DFT results

compound	symmetry	system	method	remark	computed band gap [eV]	observed
ordered ZrGe<sub>0.5</sub>Si<sub>0.5</sub>O<sub>4</sub>	I-4	-	DD-RSH-CAM	-	7.36	-
ordered CdSe<sub>0.6</sub>Te<sub>0.4</sub>	Imm2	+1.6% (010) biaxial strain	DD-r2SCANH+SOC	-	1.39	CdSe0.6Te0.4 (hexagonal, P63mc): band gap = 1.55 eV (film, optical absorption)
InGa3PAs3	Pmm2	-	HSE06	-	1.16	-
carbonyl sulphide	R3m	-	r2SCANh	-	6.07	-
YLuO3	R32	on the lattice of YScO3	DD-RSH-CAM	-	7.62	-
Co1 Hf4 P1	I422	-	HSE06	-	0.00	-
Ge3 Si11	R3m	-	r2SCAN	-	0.72	-
Ca1 Cl2 N2	C2/m	+0.8% (001) biaxial strain	GW (G0W0@PBEsol)	-	9.46	-
Ni2 Ti1	Fd-3m	-	PBEsol+SOC	-	0.00	-
CaSiO3	Imma	-	evGW0@r2SCAN	-	6.95	-
ZrS2	P63mc	-	DD-r2SCANH	doubtful: the step to a band edge, which was taken from another method's bands, may not hold here	2.05	ZrS2 (phase not stated): band gap = 1.68 eV (single crystal, 298 K, indirect, E perpendicular to c, optical transmission)
ordered Hg<sub>0.5</sub>Zn<sub>0.5</sub>Se	P3m1	-	PBEsol+D3(BJ)	-	0.00	-
Be2Pb2PAs3	C2	-	HISS	-	0.70	-
Ag3TiF7	R3m	-	optB88-vdW	-	1.61	-
Fe1 Rh2 Ti3	P4/mmm	-	r2SCAN	-	0.00	-
C2 N1 Zr3	I4/mmm	-	r2SCAN-L	-	0.00	-
HfZr2TiO8	P-42m	-1% biaxial strain in the (100) plane	evGW@r2SCAN	-	6.20	-
Br2 Hg3 Sb2	P-1	-	HSE06+D3(BJ)	-	0.29	-
Al2 Ge1 S1	I-42d	-0.5% (110) biaxial strain	r2SCAN	-	1.47	-
Ag1 Al3	Pmmm	-	MS2	-	0.00	-
WMoRu3Rh3	Amm2	-	LDA	-	0.00	-
magnesium telluride	P-3m1	-	evGW0@PBEsol	-	3.28	MgTe (phase not stated): band gap = 3.49 eV
Au1 In1 Pd2	P4/mmm	-	WC	-	0.00	-
Rh3Cu6InSn2	C2/m	-	PBEsol	-	0.00	-